Ga4NAs3 (Cmmm), at 4 GPa | LDA | cell volume per atom 15.7 A^3/atom
RuNiGeSi (P21), [010] axis strained uniaxially by +0.5% | PBEsol | cell volume per atom 12.6 A^3/atom
CuNiSb2 (P-3m1) | PBE | cell volume per atom 18.8 A^3/atom; vs measured: volume = 18.26 Å³/atom (diffraction)
AuCu3-type YSn3 (Pm-3m) | PBEsol | cell volume per atom 24.9 A^3/atom
ordered AlAs0.5P0.5 (P-4m2), [110] axis strained uniaxially by -1% | GFN1-xTB (tight binding) | cell volume per atom 21.4 A^3/atom
α-gallium(III) phosphate | PBE | cell volume per atom 13.5 A^3/atom; vs measured: volume = 12.74 Å³/atom (293 K, diffraction)
Ta (Fm-3m) | PBEsol | cell volume per atom 18.2 A^3/atom; vs measured: Ta (P-421m): volume = 18.44 Å³/atom (295 K, diffraction)
Zr3TaC4 (Pm-3m) | r²SCAN | cell volume per atom 12.5 A^3/atom